{"compound": "NbPt₂", "space_group": "#71", "method": "GGA-PBEsol", "cell volume per atom [Å^3/atom]": 16, "lab value": "volume 15.60 Å³/atom (diffraction)"}
{"compound": "Ta₂NbW₂V₄", "space_group": "#12", "method": "PET-OMAD-S (machine-learned potential)", "formation enthalpy [eV/atom]": 0.0}
{"compound": "CsScTe₂", "space_group": "#194", "system": "with the lattice vectors of RbScTe₂", "method": "GGA-PBEsol", "orientationally averaged effective hole mass (harmonic average) [m0]": 0.331, "modulus of rigidity (Hill average) [GPa]": 20.56, "Hill-averaged Young's modulus [GPa]": 52.79, "elastic stiffness c11 [GPa]": 57.43, "elastic stiffness c12 [GPa]": 27.14}
{"compound": "aluminum antimonate", "space_group": "#63", "method": "GGA-PBEsol", "cell volume per atom [Å^3/atom]": 12}